Calculated properties

revPBE gives NaYGe2O6 (P4/mmm) (at 8 GPa) a calculated band gap of 1.40 eV.
DFT (r2SCAN) predicts that an isolated sheet of Ga6S3Se2Te (+0.8% uniaxial strain along a shortest lattice vector) has a calculated band gap of 2.25 eV.
DFT (r2SCAN) predicts that cubic Ru (ruthenium metal) (No. 225) has a density of states within about 0.2 eV of the Fermi level of 1.044 states/eV per atom and a mean Fermi velocity of 7.057 10⁵ m/s.
mBJ predicts that grattarolaite (Fe3O7P) (-2.4% biaxial strain in the (0001) plane) (remark: not the ground state) has a magnetic moment of 1.36 μB per atom.
DFT (r2SCAN) gives monoclinic B4Fe3Mn (No. 6) (+2% biaxial strain in the (001) plane) a density of states within about 0.2 eV of the Fermi level of 0.545 states/eV per atom, a spin polarisation near the Fermi level of -17.12 % and a largest spin moment on one atom of 2.369 μB.
PET-OMAD-S (machine-learned potential) gives K2NiF4-type O4Sr2Zr a lowest optical phonon at the zone centre (negative if imaginary) of -41.58 cm⁻¹.
MACE-MPA-0 (machine-learned potential) gives tetragonal CaO2OsSe (No. 123) (at 6 GPa) a volume of 15.1 Å³ per atom.
DFT (r2SCAN) gives CdTe (cadmium telluride) (+1% uniaxial strain along [001], other dimensions held) a mean distance to the nearest neighbour of 2.849 Å, a shortest distance from Cd to its first shell of neighbours of 2.849 Å and a longest distance from Cd to its first shell of neighbours of 2.849 Å.
HSE06@PBE gives Ba3SrZr2O8 (Amm2) (+3% uniaxial strain along [001]) a calculated smallest direct gap of 5.167 eV.
DFT-PBE gives Li2TaNbS6 (R3) (+2% biaxial strain in the (0001) plane, other dimensions held) an energy relative to the unstrained cell of 5.358 meV/atom and a mean in-plane stress, positive in tension of 2.099 GPa.
DFT-PBEsol predicts that rhombohedral C2TaW (No. 166) (-1.5% biaxial strain in the (10-10) plane) has a volume of 10.3 Å³ per atom.
HSE06@PBE predicts that MgZnO2 (C2/m) has a calculated smallest direct gap of 4.339 eV. Measurements on MgZnO2 (alloy, P63mc) find a band gap of 4.5 eV (film).
DFT (LDA) predicts that Cu (copper) has a bulk modulus of 196 GPa. In the lab, it shows a bulk modulus of 137 GPa.
DFT (r2SCAN) predicts that B3 aluminium phosphide (+0.75% biaxial strain in the (001) plane) has a lowest optical phonon at the zone centre (negative if imaginary) of 433.3 cm⁻¹.
DFT (r2SCAN) predicts that cubic AlIr2Mg (No. 225) has a volume of 13.9 Å³ per atom.
DFT-PBEsol predicts that tetragonal CuGaS2 (copper gallium disulfide) (No. 123) (+1% uniaxial strain along [001]) has a volume of 15.4 Å³ per atom. Experiment gives unstrained CuGaS2 (I-42d) a volume of 18.75 Å³/atom (diffraction).
DFT-PBEsol gives tetragonal Ga2PSb (No. 115) (remark: without LO-TO splitting) a highest zone-center phonon of 322 cm⁻¹.
DFT (LDA) predicts that GeSi5C5Sn (P3m1) (-2.4% biaxial strain in the (0001) plane) has a calculated band gap of 0.00 eV.
DFT-PBE gives Co4MgGe (P-6m2) (at 15 GPa) a lattice constant a of 4.022 Å, a lattice constant c of 4.777 Å, a density of 8.255 g/cm³, a mean distance to the nearest neighbour of 2.338 Å, a shortest distance from Ge to its first shell of neighbours of 2.322 Å and a longest distance from Ge to its first shell of neighbours of 2.607 Å.
DFT-PBEsol predicts that orthorhombic ScTaVZr (No. 25) has a longest distance from V to its first shell of neighbours of 3.360 Å.
DFT-PBE gives SnWO5 (I4mm) (at 6 GPa) an electron effective mass of 1.31 electron masses.
DFT-PBEsol gives cubic SrZrO3 (Pm-3m) a lowest optical phonon at the zone centre (negative if imaginary) of -79.00 cm⁻¹.
DFT-PBEsol predicts that orthorhombic AsPZn3 (No. 67) has a density of states within about 0.2 eV of the Fermi level of 0.181 states/eV per atom.
optB88-vdW predicts that AgKTa2S6 (Cmmm) has a density of states within about 0.2 eV of the Fermi level of 0.256 states/eV per atom.
r²SCAN+rVV10 gives orthorhombic NbP2Ta (No. 25) (remark: doubtful) a density of states within about 0.2 eV of the Fermi level of 0.087 states/eV per atom.
DFT-PBEsol gives tetragonal AlGaN2 (No. 123) a lattice constant a of 2.927 Å, a lattice constant c of 4.143 Å, a density of 5.834 g/cm³, a mean distance to the nearest neighbour of 2.070 Å, a shortest distance from Al to its first shell of neighbours of 2.070 Å and a longest distance from Al to its first shell of neighbours of 2.071 Å.
DFT-PBEsol gives SnSi3 (R-3m) (remark: without LO-TO splitting) a highest zone-center phonon of 503 cm⁻¹.
LAK gives Pb6SeTe5 (P-3m1) (-2% uniaxial strain along [11-20]) a calculated band gap of 0.99 eV.
DFT-PBEsol gives monoclinic AsNb2P (No. 7) (+3% biaxial strain in the (001) plane) an energy relative to the unstrained cell of 29.82 meV/atom and a mean in-plane stress, positive in tension of 10.00 GPa.
rVV10 gives orthorhombic SnO (stannous oxide) (No. 31) (at 3 GPa) a longest distance from Sn to its first shell of neighbours of 2.199 Å and a change in volume of -10.54 %.
DFT-PBE predicts that monoclinic LiNaNi2O4 (No. 12) (+1% biaxial strain in the (001) plane) (remark: doubtful) has a density of states within about 0.2 eV of the Fermi level of 0.187 states/eV per atom and a spin polarisation near the Fermi level of 97.73 %.
DFT (LDA) gives trigonal AlAuLu2Se5 (No. 156) (at 2 GPa) a density of states within about 0.2 eV of the Fermi level of 0.162 states/eV per atom.